| Formula | Symmetry | System | Theory | Remark | Result | measured |
|---|---|---|---|---|---|---|
| AsF3 | #194 | - | GGA-PBEsol | - | conduction-band effective mass 2.12 m_e | - |
| Fe2Pt7 | P-62m | - | optPBE-vdW | doubtful: it includes the strain energy of another functional's geometry | formation energy from the elements -0.1 eV per atom | - |
| LaNiO3 | #221 | - | MACE-MPA-0 (machine-learned potential) | - | average volume per atom 12 A^3/atom | LaNiO3 (R-3c): volume = 11.25 Å³/atom (diffraction) |
| MoRuCo4 | #216 | - | PET-OMat-S (machine-learned potential) | - | polycrystalline longitudinal sound velocity 5.377 km s⁻¹; transverse acoustic velocity v_T in polycrystalline form 3.224 km s⁻¹; θ_D from elastic constants 464.1 K | - |
| CoNi3GeSi3 | R3 | -3% biaxial strain in the (0001) plane | r²SCAN+rVV10 | - | density of states within about 0.2 eV of the Fermi energy 0.332 states/eV per atom; strain energy per atom 22.05 meV per atom; ⟨σ_∥⟩ (tension positive) -10.87 GPa | - |
| PS3F | #7 | +2.4% biaxial strain in the (100) plane | HSE06+D3 | - | average volume per atom 25 A^3/atom | - |
| calcite-type NiCO3 | - | +2% uniaxial strain along [1-100] | MACE-MPA-0 (machine-learned potential) | not the ground state | average volume per atom 9 A^3/atom | unstrained NiCO3 (R-3c): volume = 9.05 Å³/atom (diffraction) |
| FePd3Ni2 | #65 | - | r²SCAN | - | ρ_calc 10.37 g cm⁻³; mean distance to the closest neighbouring atom 2.617 Å; lattice constant a 3.820 Å; b lattice parameter 11.40 Å; length of lattice vector c 3.620 Å; average Pd-site bond length (12 nearest neighbors) 2.650 Å | - |